Q: What does HSE06@PBE give for alpha-lithium gallate?
A: The theoretical energy band gap is 5.7 eV.
When LiGaO2 (Pna21) is measured, the band gap is 5.6 eV (powder, optical band gap).